| Formula | Space group | Case | Method | Remark | Result | lab value |
|---|---|---|---|---|---|---|
| ordered Ga0.375Al0.625As | Pm, monoclinic | neutral vacancy on the Al sublattice (site 3 of 5), 32-site supercell | HSE06 | doubtful: the moment doesn't fit the electron count, so bands are partly filled on this k-mesh | calculated maximum gap around the Fermi energy 1.244 eV; calculated energy gap between occupied and unoccupied states 0.000 eV; total magnetic moment per cell 1.5 Bohr magnetons; largest local magnetic moment (spin contribution) 0.301 Bohr magnetons | - |
| AuI | Cmme | Te substituting for I, 1 in 16 | r2SCAN+D3(BJ) | - | calculated maximum gap around the Fermi energy 1.240 eV; calculated energy gap between occupied and unoccupied states 0.000 eV | - |
| zircon-type lutetium vanadate | - | substitutional Sc on the Lu site, substitution level 1/8 | r2SCAN | - | calculated maximum gap around the Fermi energy 3.277 eV; calculated energy gap between occupied and unoccupied states 3.277 eV | undoped LuVO4 (I41/amd): band gap 3.79 eV (normal-incidence reflectance maximum) |
| Pb6S2Se3Te | Pm, monoclinic | substitutional Ge on the Pb site (site 5 of 6), substitution level 1/12 | HLE16 | - | calculated maximum gap around the Fermi energy 1.473 eV; calculated energy gap between occupied and unoccupied states 1.473 eV | - |
| HgZn3STe3 | Amm2 | - | GW (G₀W₀@r2SCAN) | - | calculated maximum gap around the Fermi energy 0.796 eV; calculated energy gap between occupied and unoccupied states 0.796 eV | - |
| Cd2HgO3 | R-3m, rhombohedral | - | HSE06 | - | calculated maximum gap around the Fermi energy 1.364 eV; calculated energy gap between occupied and unoccupied states 1.364 eV | - |
| GaN5Sc2Y2 | R3m, rhombohedral | substitutional Pb on the Sc site (site 2 of 2), substitution level 1/6 | TPSSh | - | calculated maximum gap around the Fermi energy 0.662 eV; total magnetic moment per cell 1 Bohr magnetons; largest local magnetic moment (spin contribution) 0.229 Bohr magnetons | - |
| ordered ZnS0.25Te0.75 | Amm2, orthorhombic | - | evGW0@PBEsol | - | calculated maximum gap around the Fermi energy 1.221 eV; calculated energy gap between occupied and unoccupied states 1.221 eV | - |
| La4O12Zr3 | R-3, rhombohedral | substitutional Cl on the O site (4-fold site), substitution level 1/24 | DD-r2SCANH | doubtful: the moment doesn't fit the electron count, so bands are partly filled on this k-mesh | calculated maximum gap around the Fermi energy 5.148 eV; calculated energy gap between occupied and unoccupied states 0.000 eV; total magnetic moment per cell 0.778 Bohr magnetons; largest local magnetic moment (spin contribution) 0.167 Bohr magnetons | - |
| HfMoO4 | I41/amd | Cr substituting for Mo, 1 in 4 | HSE06 | doubtful | calculated maximum gap around the Fermi energy 1.468 eV | - |
| RbVOBr4 | C2 | - | HISS | doubtful | calculated maximum gap around the Fermi energy 2.492 eV | - |
| Al7As6N | R3, rhombohedral | neutral As interstitial, 42-site supercell | HSE06 | - | calculated maximum gap around the Fermi energy 0.654 eV; calculated energy gap between occupied and unoccupied states 0.654 eV; total magnetic moment per cell 1 Bohr magnetons; largest local magnetic moment (spin contribution) 0.114 Bohr magnetons | - |
| LiMnPO4 | Cmcm | - | HSE06 | not the ground state | calculated maximum gap around the Fermi energy 4.570 eV; calculated energy gap between occupied and unoccupied states 4.570 eV; largest local magnetic moment (spin contribution) 4.610 Bohr magnetons | LiMnPO4 (olivine, Pnma): ordered moment 5.2 μB (for Mn, neutron diffraction) |
| GeHfO8Si2 | Cmm2, orthorhombic | substitutional N on the O site (next to 1 Ge, 1 Hf and 1 Si), substitution level 1/16 | r2SCAN+D3(BJ) | doubtful | calculated maximum gap around the Fermi energy 2.054 eV | - |
| LiO4Rb2V | Cmc21, orthorhombic | - | DD-RSH-CAM | - | calculated maximum gap around the Fermi energy 8.312 eV; calculated energy gap between occupied and unoccupied states 8.312 eV | optical gap 3.8 eV (at an unstated temperature, by diffuse reflectance, on a polycrystalline sample) |
| Cl6Rb2Re | Fm-3m, cubic | - | r2SCAN | not the ground state | calculated maximum gap around the Fermi energy 1.797 eV; calculated energy gap between occupied and unoccupied states 1.797 eV | - |
| In2CrTeO8 | Cmmm | F substituting for O (next to 1 Cr), 1 in 16 | HSE06 | doubtful | calculated maximum gap around the Fermi energy 2.026 eV | - |
| ordered Ga0.75Al0.25P0.25As0.75 | P3m1, trigonal | substitutional Ge on the P site, substitution level 1/4 | HSE06 | - | calculated maximum gap around the Fermi energy 1.334 eV; calculated energy gap between occupied and unoccupied states 0.000 eV | - |
| ordered Cd0.4Zn0.6S0.6Se0.4 | Imm2, orthorhombic | neutral vacancy on the Cd sublattice (next to 4 S), 30-site supercell | PBEsol+D3 | doubtful: the moment doesn't fit the electron count, so bands are partly filled on this k-mesh | calculated maximum gap around the Fermi energy 1.454 eV; calculated energy gap between occupied and unoccupied states 0.000 eV | - |
| O5SrTi2 | C2, monoclinic | neutral vacancy on the O sublattice (site 5 of 8), 48-site supercell | B3LYP | - | calculated maximum gap around the Fermi energy 2.223 eV; calculated energy gap between occupied and unoccupied states 1.743 eV; total magnetic moment per cell 2 Bohr magnetons; largest local magnetic moment (spin contribution) 0.741 Bohr magnetons | - |
| chalcopyrite AGS | - | substitutional Au on the Ag site, substitution level 1/8 | HSE06 | - | calculated maximum gap around the Fermi energy 2.059 eV; calculated energy gap between occupied and unoccupied states 2.059 eV | undoped AgGaS2 (chalcopyrite, I-42d): band gap 2.7 eV (298 K) |
| SnSiGe2 | Amm2 | neutral Ge-on-Sn antisite (next to 4 Ge), 32-atom cell | HSE06 | - | calculated maximum gap around the Fermi energy 0.442 eV; calculated energy gap between occupied and unoccupied states 0.442 eV | - |
| Al2N6Sc3Y | P-3m1, trigonal | neutral vacancy on the Y sublattice, 48-site supercell | r2SCAN | doubtful: the moment doesn't fit the electron count, so bands are partly filled on this k-mesh | calculated maximum gap around the Fermi energy 0.654 eV; calculated energy gap between occupied and unoccupied states 0.000 eV | - |
| NbO5Se | P1, triclinic | - | HSE06 | - | calculated maximum gap around the Fermi energy 4.561 eV; calculated energy gap between occupied and unoccupied states 4.561 eV | - |